PBE run on HfSnO4 (space group Cmmm, no. 65) finished: calculated band-gap energy = 2.37 eV
HSE03 run on Hg7S2Te5 (space group Cm) (remark: doubtful: the step to a band edge, which was taken from another method's bands, may not hold here) finished: calculated band-gap energy = 0.00 eV
PBEsol run on Si3GeSn2 (space group I-4m2), (100) surface, 8.3 Å film, hydrogen-capped finished: calculated band-gap energy = 0.81 eV
PBE run on (111) VAg3 surface (space group Pm-3m, no. 221), t_film = 7.2 Å finished: calculated band-gap energy = 0.00 eV
PBE0@PBE run on (001) scheelite-type NaO4I surface, t_film = 5.9 Å finished: calculated band-gap energy = 5.40 eV
r2SCAN run on sinoite (disilicon dinitride oxide) finished: calculated band-gap energy = 5.61 eV
PBE+D3(BJ) run on (100) GaAl2As3 surface (space group Imm2, no. 44), t_film = 6.1 Å finished: calculated band-gap energy = 0.35 eV
r2SCAN run on Mg2Zn3Cd3O8 (space group Pm) finished: calculated band-gap energy = 0.98 eV
WC run on (11-20) AuPdSn2 surface (space group P-3m1, no. 164), t_film = 8.4 Å finished: calculated band-gap energy = 0.00 eV
PBE run on FePtPd2Ni2 (space group C2, no. 5) finished: calculated band-gap energy = 0.00 eV
HSE06@PBE run on LiNH2O3 (space group P21/c, no. 14) finished: calculated band-gap energy = 4.73 eV
LDA run on (100) FeCoNi surface (space group C2/m, no. 12), t_film = 5.9 Å finished: calculated band-gap energy = 0.00 eV
HSE06@PBE run on indium(II) selenide (InSe) (space group R3m, no. 160), sheet, 1-layer-thick film finished: calculated band-gap energy = 2.38 eV [experimental value: InSe (R3m): band gap = 1.62 eV (nanostructure, 4 layers, 300 K, Photoluminescence)]
rev-vdW-DF2 run on (010) ordered Hf0.8Zr0.2N surface (space group Immm, no. 71), t_film = 9.1 Å finished: calculated band-gap energy = 0.00 eV
revPBE+D3(BJ) run on barium monosilicide (BaSi) (space group Cmcm, no. 63) finished: calculated band-gap energy = 0.00 eV
PBEsol run on Pd2GeSi (space group Pmn21), (100) surface, 5.1 Å film finished: calculated band-gap energy = 0.00 eV
LDA run on SnNbVS6 (space group Cm, no. 8), sheet, 1-layer-thick film finished: calculated band-gap energy = 0.00 eV
HSE06@PBE run on Cs2LaYZn2Te6 (space group C2/m) finished: calculated band-gap energy = 2.22 eV
HSE06@PBE run on (001) monoclinic GaAlO3 surface (space group C2/m, no. 12), t_film = 22.2 Å finished: calculated band-gap energy = 3.75 eV [experimental value: GaAlO3 (alloy, R-3c): band gap = 6.45 eV (film, XPS energy-loss onset)]
HSE06@PBE run on (11-20) rhombohedral germanium monoselenide surface, t_film = 11.7 Å finished: calculated band-gap energy = 1.03 eV [experimental value: bulk GeSe (Pnma): band gap = 1.08 eV (powder, optical reflectance)]
RPBE+D3 run on (11-20) LiGeSi surface (space group R3m, no. 160), t_film = 11.6 Å finished: calculated band-gap energy = 0.00 eV
HSE06 run on (11-20) ordered PbSe0.5Te0.5 surface (space group R-3m, no. 166), t_film = 4.4 Å finished: calculated band-gap energy = 1.86 eV [experimental value: bulk PbSe0.5Te0.5 (alloy, Fm-3m): band gap = 0.3 eV (300 K, optical gap)]
HSE06@PBE run on (11-20) Li4CdP2 surface (space group R-3m, no. 166), t_film = 8.7 Å finished: calculated band-gap energy = 1.63 eV
HSE06@PBE run on 3R-WS2 (space group R3m), sheet, 1 layer (remark: doubtful: the step to a band edge, which was taken from another method's bands, may not hold here) finished: calculated band-gap energy = 2.61 eV [experimental value: WS2 (R3m): optical gap = 2.02 eV (film, 1 layer, photoluminescence band centre)]
PBE run on ilmenite LN finished: calculated band-gap energy = 3.94 eV [experimental value: LiNbO3 (R3c): optical gap = 3.85 eV (single crystal, congruent composition, absorption edge at 322 nm)]
HSE06@PBE run on (11-20) InAlCTe surface (space group R3m, no. 160), t_film = 7.7 Å finished: calculated band-gap energy = 1.63 eV
HSEsol run on Y2NiPtSb2 (space group P-4m2) finished: calculated band-gap energy = 0.20 eV
PBE+D3(BJ) run on B2 AuMg finished: calculated band-gap energy = 0.00 eV
PBE run on LiBaB3S6 (space group Cc, no. 9) finished: calculated band-gap energy = 2.80 eV
AM05 run on (100) polar orthorhombic hafnium dioxide surface (space group Pca21, no. 29), t_film = 10.4 Å finished: calculated band-gap energy = 4.13 eV [experimental value: bulk HfO2 (phase not stated): band gap = 5.5 eV (approximate)]
HSE06@PBE run on quartz (silicon dioxide) (space group P3221, no. 154), (0001) facet, t_film = 7.3 Å finished: calculated band-gap energy = 5.54 eV [experimental value: bulk SiO2 (quartz, P3121): band gap = 9.0 eV (approximate)]
PBE run on VTaSe4 (space group Cmmm) finished: calculated band-gap energy = 0.00 eV